Computed values

Mg2PBr (P3m1, #156); HSE06@PBE; calculated min. direct gap: 2.618 eV
YSc2In3N6 (P3m1), +2% biaxial strain in the (0001) plane; DFT-HSE06; calculated min. direct gap: 2.474 eV
α-Ga2O3 (R-3c), at 15 GPa; rSCAN; calculated min. direct gap: 4.370 eV [measured: Ga2O3 (α (corundum), R-3c) at ambient pressure: smallest direct gap 5.3 eV]
ScLuAl2O6 (P21/c, #14), at 12 GPa; DFT-HSE06; calculated min. direct gap: 4.921 eV
TiGe (F-43m, #216); DFT-PBEsol (remark: doubtful: the gap is so narrow that the bands may be crossed or inverted); calculated min. direct gap: 0.136 eV
0D Cs4PbI6; DFT-PBE; calculated min. direct gap: 3.441 eV [measured: optical gap 3.38 eV (optical absorption)]
ScPb2TaO6 (Pmm2, #25), -0.5% biaxial strain in the (001) plane; DFT-PBEsol; calculated min. direct gap: 2.663 eV
Pb2ZrSnO6 (Amm2), at 9 GPa; PBE0@PBE; calculated min. direct gap: 4.674 eV
HfZr3Se8 (P-43m, #215), at 0.5 GPa; HSE06@PBE; calculated min. direct gap: 1.521 eV
CaSrTi2O6 (P4/mmm, #123), at 12 GPa; DFT (LDA); calculated min. direct gap: 2.283 eV
KLaNBr (R3m), +1.6% biaxial strain in the (11-20) plane, other dimensions held; DFT-HSE06; calculated min. direct gap: 3.667 eV
WMoO6 (P4/n, #85), +1.2% biaxial strain in the (001) plane; DFT-PBEsol; calculated min. direct gap: 0.487 eV
GaScO3 (R3c, #161); AM05; calculated min. direct gap: 3.786 eV
SnOS (P213, #198); PBE0@PBE; calculated min. direct gap: 1.845 eV
BaLiTeF (P4/nmm, #129); RPBE+D3; calculated min. direct gap: 2.722 eV
SnHfSi2O8 (Imm2, #44); HSE06@PBE; calculated min. direct gap: 4.842 eV
K2AgAlCl6 (Fm-3m, #225); DFT-HSE06; calculated min. direct gap: 3.700 eV
rock-salt lead selenide (Fm-3m, #225), -3% uniaxial strain along [111]; HSE06@PBE; calculated min. direct gap: 0.701 eV [measured: unstrained PbSe (rocksalt, Fm-3m): smallest direct gap 0.29 eV (300 K)]
defect chalcopyrite cadmium thiogallate (I-4, #82); DFT-r2SCAN; calculated min. direct gap: 2.724 eV [measured: smallest direct gap 3.44 eV (optical absorption)]
Ba2TiSnO6 (P4/mmm, #123), +1% biaxial strain in the (001) plane; DFT-HSE06; calculated min. direct gap: 3.152 eV
Cd2HgS3 (I-4m2, #119); DFT-HSE06; calculated min. direct gap: 1.238 eV
ZrHfSiO6 (P2, #3), at 1 GPa; optB88-vdW; calculated min. direct gap: 4.723 eV
InAl2P3 (P3m1, #156), at 4 GPa; DFT-PBEsol; calculated min. direct gap: 1.939 eV
K6ZnTe4 (P63mc), -1% biaxial strain in the (0001) plane; HSE06@PBE; calculated min. direct gap: 2.358 eV
TlO4Cl (F-43m, #216), +2.25% biaxial strain in the (110) plane, other dimensions held; DFT (LDA); calculated min. direct gap: 4.489 eV
phenacite-type germanium nitride, +3% biaxial strain in the (0001) plane; HSE06@PBE; calculated min. direct gap: 2.436 eV
LiGaO2 (Pna21); DFT-PBEsol; calculated min. direct gap: 3.258 eV [measured: band gap 5.6 eV (powder, optical band gap)]
ScNaF4 (R-3m); GW (G0W0@PBE); calculated min. direct gap: 10.68 eV
CdZnTe2 (P3m1, #156); PBEsol+D3+SOC; calculated min. direct gap: 0.301 eV
InGaAlP3 (P3m1, #156), -1.5% uniaxial strain along [1-100]; DFT-PBEsol; calculated min. direct gap: 0.861 eV
BiSb3Te6, sheet, +1% biaxial strain in its plane; LAK; calculated min. direct gap: 0.975 eV
InGaSeTe (Cm), +1.5% biaxial strain in the (100) plane, other dimensions held; RPBE+D3 (remark: doubtful: the gap is so narrow that the bands may be crossed or inverted); calculated min. direct gap: 0.142 eV